Within PBEsol, Cu3AgCd2Si2S4Te4 (C2) is found to have a volume per atom of 23.5 Å3/atom.

C₁₀H₆Cl₂N₂S₂ (P1̄) (at 3 GPa) was studied in HSE06+D3, where its volume per atom equals 11.0 Å3/atom. When C10H6Cl2N2S2 (P-1) at ambient pressure is measured, the volume is 12.72 Å³/atom (153 K, diffraction).

Mg₅RhZn (P4/mmm) was studied in AM05, where its volume per atom equals 19.6 Å3/atom.

TaNiGe (Pnma) was studied in OFR2, where its volume per atom equals 13.9 Å3/atom.

Tl₅CuO₂Te (P4/mmm) was studied in PBEsol, where its volume per atom equals 27.2 Å3/atom.

YScTi₄Co₂ (Pm) (at 10 GPa) was studied in PET-MAD-S 1.6 (machine-learned potential), where its volume per atom equals 16.2 Å3/atom.

Within PBEsol, W₇Co₆ (R3̄m) ((101̄0) plane strained biaxially by -1.2%) is found to have a volume per atom of 12.7 Å3/atom.

TaMn₂S₆ (C2/m) (spin polarization neglected) was studied in rev-vdW-DF2, where its volume per atom equals 16.5 Å3/atom.

Within optB88-vdW, selenious anhydride (I4₁/amd) is found to have a volume per atom of 14.3 Å3/atom. In the lab, SeO2 (P42/mbc) shows a volume of 14.65 Å³/atom (173 K, diffraction).

AuInTeSe (P4mm) was studied in PBEsol, where its volume per atom equals 23.8 Å3/atom.

Within SG4, LaAg5Se4 (C2/m) is found to have a volume per atom of 23.1 Å3/atom.

Sr₄Sn₃Si (Pmm2) ([001] axis strained uniaxially by -1.5%) was studied in MACE-MPA-0 (machine-learned potential), where its volume per atom equals 32.8 Å3/atom.

ZnCdP₈ (P1̄) was studied in PBEsol, where its volume per atom equals 18.9 Å3/atom.

SeOI₂ (P2₁/c) (at 1 GPa) was studied in MACE-MPA-0+D3(BJ) (machine-learned potential), where its volume per atom equals 29.1 Å3/atom.

NiAs-type niobium(II) sulfide ([11̄00] axis strained uniaxially by -3%) was studied in PET-MAD-S 1.6 (machine-learned potential), where its volume per atom equals 15.5 Å3/atom. Experimentally, unstrained NbS (P63/mmc) has a volume of 15.42 Å³/atom (diffraction).

Within PBEsol, HgZnSSe (P6₃mc) is found to have a volume per atom of 23.9 Å3/atom.

SrAg4Zn (P-6m2) was studied in HISS, where its volume per atom equals 21.8 Å3/atom.

Within r2SCAN, Sr₃Zn₂Sn₂ (Immm) ((001) plane strained biaxially by +1.5%) is found to have a volume per atom of 31.7 Å3/atom.

Within PBEsol, Fe₇Pb₇F₃₄ (C2/m) (remark: not the ground state) is found to have a volume per atom of 14.3 Å3/atom. In the lab, Fe7Pb7F34 (C2/m) shows a volume of 14.24 Å³/atom (diffraction).

Within HSE06+D3, SrPdCl₆ (R3̄m) (remark: doubtful: it relaxed to a cell whose proportions differ from the given one's by over 8%) is found to have a volume per atom of 27.3 Å3/atom.

Within r2SCAN, Hf₆Zn₄CdSi (Cmmm) is found to have a volume per atom of 18.1 Å3/atom.

AgCu₂Cl₄ (P4̄2m) (at 2 GPa) was studied in PET-MAD-S 1.6 (machine-learned potential), where its volume per atom equals 21.8 Å3/atom.

Within GFN1-xTB (tight binding), Ga8P7Sb (I-42m) is found to have a volume per atom of 23.2 Å3/atom.

AlB2-type vanadium diboride was studied in PBEsol, where its volume per atom equals 7.7 Å3/atom. In experiments on it, the volume is 7.82 Å³/atom (diffraction).